First-principles data

[GW (G₀W₀@r2SCAN)] tetragonal Ag2MgGeTe4 (space group I-42m): calculated least direct gap = 0.96 eV, calculated band gap with spin-orbit coupling = 0.78 eV, calculated least direct gap with spin-orbit coupling = 0.78 eV
[G₀W₀@PBE] half-Heusler LiZnN, on the r2SCAN structure: calculated least direct gap = 1.91 eV [experiment: band gap = 1.91 eV (at an unstated temperature)]
[GW (G₀W₀@r2SCAN)] orthorhombic Cu2SiS3 (space group Imm2): calculated least direct gap = 1.31 eV, calculated band gap with spin-orbit coupling = 1.26 eV, calculated least direct gap with spin-orbit coupling = 1.31 eV [experiment: Cu2SiS3 (Cc): band gap = 2.56 eV (powder); Cu2SiS3 (phase not stated): band gap = 2.56 eV]
[GW (G₀W₀@r2SCAN)] trigonal GeAs4Te7 (space group P-3m1): calculated least direct gap = 0.56 eV, calculated band gap with spin-orbit coupling = 0.32 eV, calculated least direct gap with spin-orbit coupling = 0.41 eV
[r2SCAN+U] rhombohedral MnPdF6 (space group R-3): calculated least direct gap = 1.86 eV
[HSE06] hexagonal Y3CoAlS7 (space group P6_3): calculated least direct gap = 2.51 eV
[G₀W₀@PBE] chalcopyrite CuGaTe2, on the r2SCAN+rVV10 structure: calculated least direct gap = 1.24 eV [experiment: band gap = 1.24 eV (at about 300 K)]
[HSE06] rhombohedral RbCeSeS (space group R3m): calculated least direct gap = 3.07 eV
[G₀W₀@HSE06] stannite-type Cu2ZnSnSe4, on the HSE06 structure: calculated least direct gap = 0.98 eV [experiment: Cu2ZnSnSe4 (I-4): band gap = 1.0 eV]
[G₀W₀@HSE06] tetragonal Rb2Cu2TiS4 (space group P4_2/mcm), on the r2SCAN structure: calculated least direct gap = 3.47 eV
[GW (G₀W₀@HSE06)] monoclinic AgGeSiP3 (space group Cm): calculated least direct gap = 0.64 eV, quasiparticle weight at valence top = 0.77, quasiparticle weight at conduction bottom = 0.79
[G₀W₀@r2SCAN] tetragonal KAg2SbS4 (space group I-42m), on the r2SCAN+rVV10 structure: calculated least direct gap = 2.47 eV
[evGW0] PbCrO4 (space group P21/c), on the r2SCAN structure: calculated least direct gap = 3.75 eV [experiment: band gap = 2.3 eV (monazite, monoclinic P21/n, optical absorption)]
[GW (G₀W₀@HSE06)] Cu3AsO4 (space group P-43m): calculated least direct gap = 1.58 eV
[HSE06] monoclinic Bi5Ge2O12 (space group C2/m): calculated least direct gap = 0.90 eV, calculated band gap with spin-orbit coupling = 0.75 eV
[GW (G₀W₀@r2SCAN)] orthorhombic DyCuS2 (space group Pnma) (remark: 4f levels left out): calculated least direct gap = 2.84 eV
[G₀W₀@r2SCAN] monoclinic BiVO2(SeO3)2 (space group P2_1/c), on the r2SCAN structure: calculated least direct gap = 4.26 eV
[GW (G₀W₀@r2SCAN)] La2Cu2O2TeSe (space group P4mm): calculated least direct gap = 2.49 eV, calculated band gap with spin-orbit coupling = 2.36 eV, calculated least direct gap with spin-orbit coupling = 2.36 eV
[MS2] cubic CsSnCl3: calculated least direct gap = 0.90 eV [experiment: band gap = 2.83 eV (cubic perovskite, powder, 300 K, UV-visible diffuse reflectance)]
[G₀W₀@HSE06] jeppeite (K2Ti6O13), on the r2SCAN structure: calculated least direct gap = 5.07 eV [experiment: band gap = 3.5 eV (powder)]
[G₀W₀@r2SCAN] triclinic Pb2V2O5(SeO3)2 (space group P-1), on the r2SCAN structure: calculated least direct gap = 4.06 eV
[GW (G₀W₀@r2SCAN)] USb2O6 (space group C2/m): calculated least direct gap = 2.93 eV, calculated band gap with spin-orbit coupling = 2.75 eV, calculated least direct gap with spin-orbit coupling = 2.75 eV
[GW (G₀W₀@r2SCAN)] orthorhombic BaCu2Te2 (space group Pnma): calculated least direct gap = 1.39 eV, calculated band gap with spin-orbit coupling = 1.29 eV, calculated least direct gap with spin-orbit coupling = 1.29 eV
[GW (G₀W₀@HSE06)] TiFeCoGa (space group F-43m): calculated least direct gap = 0.62 eV, quasiparticle weight at valence top = 0.75, quasiparticle weight at conduction bottom = 0.69